First-principles data

Crystal & Space group & System & Method & Remark & Calculated band-gap energy [eV] & measured \\
\hline
Ge$_{4}$Sn$_{2}$SiC & Pm & - & r2SCAN & - & 0.00 & - \\
bulk Janus 3R-MoSSe & - & biaxial ε$_{∥}$ = -0.75%, (0001) plane & evGW0@PBEsol & doubtful: the step to a band edge, which was taken from another method's bands, may not hold here & 1.30 & MoSSe (P3m1): band gap 1.96 eV (film, 1 layer, 13 K, scanning tunnelling spectroscopy) \\
tungstia & Pbcm & - & MVS & - & 2.01 & WO3 (P21/c): band gap 2.72 eV \\
SrYScTe4 & P2/m & - & DD-RSH-CAM & - & 1.49 & - \\
HfSe (hafnium selenide) & P$\bar{6}$m2 & - & HSE06 & - & 0.00 & - \\
elemental tantalum & Im$\bar{3}$m & strained +6.75% in shear between [110] and [001] & LDA & - & 0.00 & unstrained Ta (Im-3m): band gap 0 eV (a metal, no gap) \\
Cs$_{2}$ZrBr$_{5}$I & I4mm & - & DD-RSH-CAM & - & 4.70 & - \\
ZrW intermetallic & Fd$\bar{3}$m & - & r2SCAN+SOC & - & 0.00 & - \\
magnesium telluride & C2/m & - & B3PW91 & - & 3.13 & MgTe (F-43m): band gap 3.5 eV (quoted in the Experimental column of Table 1) \\
RbLiCl$_{2}$ (rubidium lithium chloride) & P4/nmm & [001] axis strained uniaxially by +1.6% & DD-r2SCANH+SOC & - & 8.31 & - \\
rubidium auride & Fm$\bar{3}$m & lattice fixed to that of CsAu & HSE06 & - & 2.85 & - \\
Pt$_{6}$Al$_{2}$B (platinum aluminum boride) & Fm$\bar{3}$m & - & HSE06 & - & 0.00 & - \\
strontium scandate & Ama2 & (010) plane strained biaxially by +1%, remaining dimensions unchanged & HISS & - & 5.71 & - \\
TiTaSb (titanium tantalum antimonide) & I4/mmm & - & HSE06 & - & 0.00 & - \\
PdRh3 & P4/mmm & - & PBEsol & - & 0.00 & - \\
TiMoSi3C5 & P3m1 & +2% biaxial strain in the (0001) plane & r2SCAN & - & 0.00 & - \\
Sc7AlN8 & I4/mmm & - & HSE06 & - & 1.08 & - \\
SrAgCuZn intermetallic & R3m & - & PBEsol & - & 0.00 & - \\
hafnium triselenide & P2$_{1}$/m & - & HSE06+D3(BJ) & - & 0.59 & band gap 1.02 eV \\
Ca$_{2}$Zn$_{2}$Al intermetallic & Immm & - & SCAN+rVV10 & - & 0.00 & - \\
InGa$_{4}$P$_{4}$Sb & R3m & lattice fixed to that of InGa$_{4}$As$_{4}$Sb & HISS & - & 0.00 & - \\
Cu$_{2}$GaBSe$_{4}$ & I$\bar{4}$ & - & GW (G₀W₀@r2SCAN) & - & 1.75 & - \\
MgZnO2 & P4/mmm & 3 + 3 superlattice & GW (G₀W₀@HSE06) & - & 4.49 & MgZnO2 (alloy, P63mc): band gap 4.5 eV (film) \\
Sr$_{2}$PBr & I4$_{1}$/amd & - & LDA & - & 0.84 & - \\